Computed values

Task: estimate the HSE06 hybrid DFT result for Na2NiS2 [Ibam] (remark: not the ground state).
Answer: maximum site-projected spin moment 1.342 μ_B

Task: estimate the LAK result for orthorhombic Co2SrO3 [#65] (remark: doubtful).
Answer: maximum site-projected spin moment 1.003 μ_B

Task: estimate the TASK result for CdCoC4N4Se4 [I-4].
Answer: maximum site-projected spin moment 2.630 μ_B

Task: estimate the PBEsol+SOC result for orthorhombic chromium diboride [#65] (spins up-up-down-down).
Answer: maximum site-projected spin moment 1.143 μ_B, largest magnitude of the atomic orbital moment μ_L 0.015 μ_B and E − E(FM start) -29.63 meV per Cr atom
In the lab, CrB2 (P6/mmm) shows an ordered moment of 0.5 μB (for Cr, in a cycloidal order, by neutron scattering, on a very thin sample).

Task: estimate the PBEsol+SOC result for tetragonal CrLaCl2F4 [#139].
Answer: maximum site-projected spin moment 2.782 μ_B and largest magnitude of the atomic orbital moment μ_L 0.044 μ_B

Task: estimate the TASK result for tetragonal NiCaO2 [#123].
Answer: maximum site-projected spin moment 1.599 μ_B

Task: estimate the r2SCAN meta-GGA result for trigonal MnLaSbO6 [#149] (at 3 GPa).
Answer: maximum site-projected spin moment 2.632 μ_B and orbital contribution to the magnetic moment of the most magnetic element -0.018 μ_B

Q: What does DFT-LDA give for tetragonal SnMnNa2Te4 [#81]?
A: The maximum site-projected spin moment is 3.753 μ_B.